First-principles data

PET-OMat-S (machine-learned potential) run on TiV3Co8 [P-4m2] (remark: without LO-TO splitting) finished: top zone-centre optical mode = 394 1/cm
PET-OMAD-S (machine-learned potential) run on MgSbTe2Br [C2/m] finished: modulus of rigidity (Hill average) = 13.83 GPa, E_Hill = 34.22 GPa, ν_H = 0.237, v_L (polycrystal) = 2.784 km/s, shear sound speed (polycrystalline) = 1.634 km/s, θ_D from the mean sound velocity = 171.9 K
r2SCAN run on CrNi5C2N2 [Cm], under 1.5 GPa pressure finished: calculated band-gap energy = 0.00 eV
r2SCAN+D3(BJ) run on 1T-niobium diselenide, uniaxial [11-20] strain of +2.4%, laterally clamped finished: average DOS within approximately ±0.2 eV of the Fermi level = 0.635 states/eV per atom, Fermi-surface average of v_F = 4.323 10⁵ m/s, strain energy per atom = 5.191 meV per atom, axial stress under uniaxial loading (tensile positive) = 3.074 GPa
HISS run on hexagonal zinc(II) selenide, -0.75% strain applied along the [1-100] axis finished: V/N = 22.7 Å³/atom; vs experiment: unstrained ZnSe (P63mc): volume 22.39 Å³/atom (diffraction)
r2SCAN run on InGaSe2 [P3m1] (remark: doubtful: it includes the strain energy of another functional's geometry) finished: formation energy per atom = -0.66 eV/atom
rev-vdW-DF2 run on Sn2Si5C4Ge3 [R3m] finished: V/N = 16.7 Å³/atom
HSE06 run on NiCdF6 [R-3], -2% uniaxial strain along [0001] finished: V/N = 13.0 Å³/atom
optPBE-vdW run on FeV2S6 [C2/m], -1% strain applied along the [010] axis finished: average DOS within approximately ±0.2 eV of the Fermi level = 0.386 states/eV per atom
PBEsol run on RuNi5 [Amm2], (010) in-plane biaxial strain of +2.4% finished: net spin moment = 0.58 Bohr magnetons per atom
PBEsol run on SnGe2O6 [P-31m] finished: formation energy per atom = -1.76 eV/atom
mBEEF run on NaCaLaBr6 [P3] finished: calculated lowest direct bandgap = 3.373 eV
PBEsol run on YFeCd5 [P4/mmm], lattice fixed to that of YFeIn5 finished: shear sound speed (polycrystalline) = 1.748 km/s, θ_D from the mean sound velocity = 208.8 K
PBEsol+D3(BJ) run on KLaSn2O6 [P4/mmm] finished: calculated lowest direct bandgap = 2.060 eV
rev-vdW-DF2 run on Ti2I5Br [Amm2], +2% biaxial strain in the (001) plane finished: strain energy per atom = 2.391 meV per atom, direction-averaged in-plane stress σ_ip (positive for tension) = 0.711 GPa
PBEsol run on MgBeZn2Te4 [P3m1] (remark: without LO-TO splitting) finished: top zone-centre optical mode = 459 1/cm
r2SCAN+SOC run on lead zirconium oxide [Amm2], +0.75% strain applied along the [001] axis finished: V/N = 14.7 Å³/atom; vs experiment: unstrained PbZrO3 (Amm2): volume 14.36 Å³/atom (diffraction)
HSE06 run on WTi8 [I4/mmm] finished: average DOS within approximately ±0.2 eV of the Fermi level = 1.404 states/eV per atom
MACE-MPA-0 (machine-learned potential) run on SnPtS4 [P-4m2], +3% uniaxial strain along [001] finished: strain energy per atom = 3.109 meV per atom, axial stress under uniaxial loading (tensile positive) = 1.471 GPa
r2SCAN run on iron diboride [P6/mmm] finished: net spin moment = 0.80 Bohr magnetons per atom
r2SCAN+D3(BJ) run on Sc3SnC2 [P63/mmc] finished: V/N = 16.4 Å³/atom
HSE06+D3 run on ScSeCl [Pmmn], lattice fixed to that of ScSCl finished: nearest-neighbor distance averaged over all atoms = 2.513 Å, mean distance d_avg of the 4 nearest atoms from the Se site = 2.632 Å
HSE06 run on Zr2Ni4GaSb [P-3m1] finished: average DOS within approximately ±0.2 eV of the Fermi level = 0.406 states/eV per atom
r2SCAN run on C11b niobium disilicide, [100]–[001] shear strain: +4.5% finished: average DOS within approximately ±0.2 eV of the Fermi level = 0.291 states/eV per atom, Fermi-surface average of v_F = 7.237 10⁵ m/s, strain energy per atom = 17.06 meV per atom, shear component of the stress tensor = 8.441 GPa
HISS run on Mo4AuGeC2 [P-6m2], -1.6% strain applied along the [11-20] axis finished: average DOS within approximately ±0.2 eV of the Fermi level = 0.370 states/eV per atom, strain energy per atom = 2.931 meV per atom, axial stress under uniaxial loading (tensile positive) = -4.487 GPa
PBEsol run on YSeO3F [P-1] finished: formation energy per atom = -2.45 eV/atom
PBEsol run on FePdS2 [P-6m2], under 16 GPa pressure finished: Fermi-surface average of v_F = 2.761 10⁵ m/s
optB86b-vdW run on PbHgSTe [I-4m2] finished: average DOS within approximately ±0.2 eV of the Fermi level = 0.320 states/eV per atom
PBEsol run on Ga8Bi4As3Sb [P3m1] finished: V/N = 27.8 Å³/atom
HSE06 run on Co5Fe3 [Cmmm] finished: calculated band-gap energy = 0.00 eV
HSE06 run on hexagonal strontium nickelate [P6_3/mmc], (11-20) in-plane biaxial strain of +0.8% finished: calculated lowest direct bandgap = 3.324 eV, m_h* (harmonic average over directions) = 2.935 m₀, strain energy per atom = 1.176 meV per atom, direction-averaged in-plane stress σ_ip (positive for tension) = 1.971 GPa
BLYP run on Fe6Cu3PdIr2 [P4/mmm] (remark: doubtful: it includes the strain energy of another functional's geometry) finished: formation energy per atom = 0.13 eV/atom